Computed values

compound; space group; case; functional; remark; result; observed
Zr₆PtSn; Pm3̄, No. 200; -; DFT-PBEsol; -; bulk modulus K 127 GPa; -
VCu₇; Fm3̄m, No. 225; -; DFT-r2SCAN; -; E_form 0.1 eV atom⁻¹; -
BaAlAsPO₈; P3m1, No. 156; strained +3.6% in shear between [11̄00] and [0001]; DFT-HSE06; -; theoretical VBM–CBM gap 0.0 eV; -
2H-BaNiO3; P63/mmc; -; DFT-HSE06; -; V/N 13 A^3/atom; volume 13.20 Å³/atom (diffraction)
Ga2Al4N5P; P3m1; -; DFT-PBEsol; -; "reflectance at 589 nm 14.60 %; real refractive index (589 nm) 2.226; optical extinction coefficient at a wavelength of 589 nm 0.139; real refractive index (193 nm) 2.441; optical extinction coefficient at a wavelength of 193 nm 1.518"; -
HfTiNbPb; P4mm, No. 99; -; DFT-PBEsol; -; E_form -0.1 eV atom⁻¹; -
AgSnSb; P3m1, No. 156; (0001)-plane biaxial strain: -0.5%; WC; -; "electronic DOS in a window of about ±0.2 eV centered on the Fermi energy 0.449 states/eV per atom; mean carrier speed at the Fermi energy 8.730 10⁵ m/s"; -
rhombohedral Sb₂Te₃; -; strained +2.4% in shear between [112̄0] and [11̄00]; GW (G0W0@HSE06); -; theoretical direct band gap 0.314 eV; -
Sr₂CuZn₂Sb₃; P6₃/mmc, No. 194; at 0.5 GPa; HSE12; -; theoretical direct band gap 0.332 eV; -
NbWZr₂S₈; P3m1, No. 156; at 1 GPa; r2SCAN+D3(BJ); -; V/N 20 A^3/atom; -
Ac₂SiBr₂; P3̄m1, No. 164; -; SevenNet-0+D3(BJ) (machine-learned potential); -; "elastic tensor component C11 28.91 GPa; elastic tensor component C12 18.47 GPa; elastic tensor component C13 29.53 GPa; elastic tensor component C33 34.89 GPa; elastic tensor component C44 30.43 GPa"; -
TiBr2I2; Cmmm; +3.6% shear strain between [001] and [100]; HSE06+D3; -; "mean nearest-neighbour (NN) spacing 2.553 Å; minimum distance from Ti to its nearest neighbors 2.394 Å; distance from titanium to the furthest atom in its first coordination sphere 2.394 Å"; -
PdFe₅B₂; Immm, No. 71; nonmagnetic calculation; DFT-HSE06; -; theoretical VBM–CBM gap 0.0 eV; -
GaAsAl4N2P4; Cm; -; DFT-PBEsol; -; lowest optical phonon frequency at Γ (imaginary shown as negative) 74.38 cm⁻¹; -
Fe₃Al; I4/mmm, No. 139; (001)-plane biaxial strain: -2%; DFT-PBEsol; -; "electronic DOS in a window of about ±0.2 eV centered on the Fermi energy 0.989 states/eV per atom; spin polarisation in the vicinity of the Fermi level -41.27 %; highest spin magnetic moment among all atomic sites 2.290 μ_B; strain-induced change in total energy 3.100 meV/atom; half-trace of the in-plane stress tensor (compression negative) -1.166 GPa"; unstrained Fe3Al (DO3, Fm-3m): ordered moment 2.18 μB (for Fe, 300 K, Fe_II site, spin moment, corrected to perfect atomic order)
Pd₂NiSn; P4/mmm, No. 123; -; HSEsol; -; "elastic tensor component C33 270.4 GPa; elastic tensor component C44 82.34 GPa; Poisson's ratio (Hill) 0.326; isotropic aggregate VP 5.057 km/s; polycrystalline transverse sound velocity 2.568 km/s; Debye temperature from elastic constants 351.8 K"; -
Ba₂CoNbO₆; Fm3̄m, No. 225; keeping the Sr₂CoNbO₆ lattice; DFT-HSE06; -; "mean nearest-neighbour (NN) spacing 2.083 Å; average distance from the Ba site to its 12 nearest neighbors 2.739 Å"; -
SnGe2SeTe2; P-3m1; +3% biaxial strain in the (11-20) plane; DFT-r2SCAN; -; "electronic DOS in a window of about ±0.2 eV centered on the Fermi energy 0.032 states/eV per atom; half-trace of the in-plane stress tensor (compression negative) 2.909 GPa"; -
TiFeCoSi; P4₂22, No. 93; -; SevenNet-0 (machine-learned potential); -; bulk modulus K 199 GPa; -
AgAu₃Al₄O₈; R3̄m, No. 166; -; SevenNet-0 (machine-learned potential); -; lowest optical phonon frequency at Γ (imaginary shown as negative) 60.16 cm⁻¹; -
LiNbO2; P63/mmc; -3% uniaxial strain along [1-100]; DFT-HSE06; -; "unit cell dimension a 2.831 Å; c 10.45 Å; ρ 5.924 g/cm³; mean nearest-neighbour (NN) spacing 2.064 Å; minimum distance from Nb to its nearest neighbors 2.091 Å; distance from niobium to the furthest atom in its first coordination sphere 2.124 Å"; unstrained LiNbO2 (hexagonal, P63/mmc): a = 2.906, c = 10.447 Å (X-ray powder diffraction)
Ba₃SrFe₂Se₉; P3m1, No. 156; at 1.5 GPa; SOGGA; not the ground state; net magnetization 0.0 μ_B/atom; -
TiAl2; I41/amd; -1.6% biaxial strain in the (100) plane; MACE-MPA-0 (machine-learned potential); -; "strain-induced change in total energy 5.097 meV/atom; half-trace of the in-plane stress tensor (compression negative) -3.316 GPa"; -
C6H8I4Hg2N2; P-1; -; rVV10; -; V/N 18 A^3/atom; -
BaMg₆Ag₄; P6̄m2, No. 187; strained +6.75% in shear between [112̄0] and [0001]; DFT-r2SCAN; -; "electronic DOS in a window of about ±0.4 eV centered on the Fermi energy 0.503 states/eV per atom; strain-induced change in total energy 5.071 meV/atom; shear stress σs 1.187 GPa"; -
C₄H₅N₃O₂; P1, No. 1; -; PBEsol+D3(BJ); -; electron effective mass m* 2.63 m_e; -
Ca₂P₂O₇; C2/m, No. 12; -; DFT-PBEsol; -; bulk modulus K 96 GPa; -
Ni₃Nb₂S₈; P3̄m1, No. 164; -; r2SCAN+D3(BJ); not the ground state; net magnetization 0.5 μ_B/atom; -
ZrPt₃Se₅Te₃; P3m1, No. 156; strained +0.75% in shear between [112̄0] and [11̄00]; rev-vdW-DF2; -; "electronic DOS in a window of about ±0.4 eV centered on the Fermi energy 0.347 states/eV per atom; strain-induced change in total energy 0.185 meV/atom; shear stress σs 0.349 GPa"; -
ZrNb₃Mo₃Al; R3, No. 146; -; DFT-HSE06; doubtful: the average over energy may be far from the value at the Fermi level itself, and can even change the other way; electronic DOS in a window of about ±0.2 eV centered on the Fermi energy 0.301 states/eV per atom; -
Fe₆ZrGe₄; R3̄m, No. 166; FM configuration; DFT (LDA); -; V/N 12 A^3/atom; -
Ta₆CrMo₅; Immm, No. 71; -; vdW-DF3-opt1; -; electronic DOS in a window of about ±0.4 eV centered on the Fermi energy 0.811 states/eV per atom; -